DFT results

Q: What does HSE06@PBE give for CuPt-ordered InAlP2 (space group R3m) (ε_biax = -3.6% in the (0001) plane, all other strains zero)?
A: The computed bandgap is 1.69 eV.
In the lab, Al0.5In0.5P (alloy, F-43m) shows a smallest direct gap of 2.69 eV (film, 5 K).

Task: estimate the PET-OMat-S (machine-learned potential) result for cubic Cd3PbSe4 (space group Pm-3m).
Answer: lowest optical-branch frequency at the BZ center (negative for an imaginary mode) 32.38 cm^-1

Task: estimate the DFT-LDA result for Co2PtSi6 (space group P-3m1).
Answer: formation energy from the elements -0.58 eV per atom

Task: estimate the DFT (PBE) result for HfZrTi2Si8 (space group Cm) (+1% biaxial strain in the (001) plane).
Answer: density of states N(E) averaged over approximately E_F ± 0.4 eV 0.292 states/eV per atom, elastic strain energy 2.894 meV per atom and average in-plane stress (tensile positive) 2.987 GPa

Q: What does DFT (r2SCAN) give for rhombohedral Na2TaNbO6 (space group R3) (ε_biax = +3% in the (0001) plane)?
A: The mean atomic volume is 12.4 Å³ per atom.

Q: What does DFT (PBEsol) give for rhombohedral Li6MoO6 (space group R-3) (remark: doubtful)?
A: The orientationally averaged effective hole mass (harmonic average) is 1.076 m_0.

Task: estimate the DFT (PBE) result for CdHgZnS3 (space group P3m1) (-1% biaxial strain in the (0001) plane).
Answer: lowest optical-branch frequency at the BZ center (negative for an imaginary mode) 28.29 cm^-1

Task: estimate the DFT-LDA result for orthorhombic GeSi3 (space group Fmm2).
Answer: mean atomic volume 21.2 Å³ per atom

Q: What does rev-vdW-DF2 give for orthorhombic Ga3AlB2N6 (space group Amm2) (under 1 GPa pressure)?
A: The mean atomic volume is 12.2 Å³ per atom.

Q: What does DFT-LDA give for cubic NiGeAs (space group F-43m)?
A: The formation energy from the elements is -0.18 eV per atom.

Task: estimate the DFT (PBEsol) result for orthorhombic HfZr3Se8 (space group Pmmm) (remark: doubtful: it includes the strain energy of another functional's geometry).
Answer: formation energy from the elements -1.00 eV per atom

Q: What does PET-MAD-S 1.6+D3(BJ) (machine-learned potential) give for tetragonal Sr2ZrTiO6 (space group I4/m) (under uniaxial strain of -2.25% in the [110] direction)?
A: The elastic strain energy is 5.618 meV per atom and the stress along the uniaxial loading direction (positive for tension) is -6.352 GPa.

Task: estimate the DFT (PBEsol) result for Ba2ZrTiO6 (space group P4mm) (-1.5% biaxial strain in the (001) plane).
Answer: elastic strain energy 7.053 meV per atom and average in-plane stress (tensile positive) -5.340 GPa

Task: estimate the vdW-DF-cx result for hexagonal VNbSe4 (space group P-6m2).
Answer: density of states N(E) averaged over approximately E_F ± 0.2 eV 0.603 states/eV per atom, spin polarisation in the vicinity of the Fermi level -11.85 % and highest spin moment of any atom 0.872 μB

Q: What does HSE06@PBE give for a two-dimensional (2D) nanosheet of SnS (at the lattice parameters of SnSe)?
A: The computed direct band gap is 1.876 eV.

Q: What does DFT (PBE) give for NdNi4B4 (space group P42/n)?
A: The formation energy from the elements is -0.39 eV per atom.

Q: What does DFT (PBE) give for trigonal YScGaN3 (space group P3m1)?
A: The orientationally averaged effective hole mass (harmonic average) is 0.653 m_0.

Task: estimate the DFT (PBEsol) result for monoclinic NbTi3O8 (space group C2/m) (ε_biax = -1.2% in the (001) plane).
Answer: lattice parameter a 9.202 Å, b lattice parameter 5.854 Å, cell parameter along the c axis 4.728 Å, ρ_calc 4.753 g/cm3, average nearest-neighbor distance ⟨d_NN⟩ 1.957 Å and minimum first-shell distance around Nb 1.983 Å

Task: estimate the DFT (PBE) result for ZnGeO3 ilmenite (under 3 GPa pressure).
Answer: computed direct band gap 2.715 eV

Q: What does DFT (PBEsol) give for cubic LaBiAl2O6 (space group Fm-3m) (at the lattice parameters of LaYAl2O6)?
A: The Hill-averaged shear modulus G_H is 144.5 GPa, the polycrystalline Young's modulus (Hill) is 359.6 GPa, the C11 is 396.5 GPa, the C12 is 152.6 GPa and the C44 is 161.9 GPa.

Task: estimate the DFT (PBEsol) result for perovskite BaSnO3.
Answer: formation energy from the elements -2.16 eV per atom

Task: estimate the HSE06@PBE result for YInN2 (space group R-3m) (at 3 GPa).
Answer: computed bandgap 2.92 eV

Task: estimate the DFT (PBEsol) result for Au.
Answer: mean atomic volume 17.3 Å³ per atom
Experiment gives it a volume of 16.88 Å³/atom (293 K, diffraction).

Task: estimate the vdW-DF-C09 result for ZrTiBr3Cl3 (space group P31m).
Answer: mean atomic volume 25.3 Å³ per atom

Task: estimate the rVV10 result for Ge2V2Te5 (space group P3m1).
Answer: formation energy from the elements -0.10 eV per atom

Task: estimate the MACE-MPA-0 (machine-learned potential) result for orthorhombic TaNbP2 (space group Imm2) (uniaxial [010] strain of +1%, laterally clamped) (remark: without LO-TO splitting).
Answer: highest-frequency Γ mode without LO–TO splitting 302 cm^-1

Q: What does optB88-vdW give for rhombohedral Mg3ZnO4 (space group R-3m) (ε_biax = -0.75% in the (10-10) plane)?
A: The computed direct band gap is 3.352 eV.

Q: What does PET-OMAD-S (machine-learned potential) give for orthorhombic Hf3ZrN2 (space group Amm2) (under 15 GPa pressure)?
A: The mean atomic volume is 14.2 Å³ per atom.

Task: estimate the PBE+D4 result for NaLiC2 (space group Imm2) (+2% biaxial strain in the (010) plane).
Answer: mean atomic volume 15.7 Å³ per atom

Q: What does DFT (PBE) give for tetragonal Ca4PBiO (space group I4mm) (ε_biax = +1% in the (100) plane, all other strains zero)?
A: The computed direct band gap is 1.169 eV.

Q: What does LAK give for columbite TiO2 (remark: doubtful: it includes the strain energy of another functional's geometry)?
A: The relative energy vs. the P21/c polymorph is -56.00 meV per atom.

Task: estimate the DFT (PBEsol) result for trigonal LaLuO3 (space group P3m1).
Answer: formation energy from the elements -3.59 eV per atom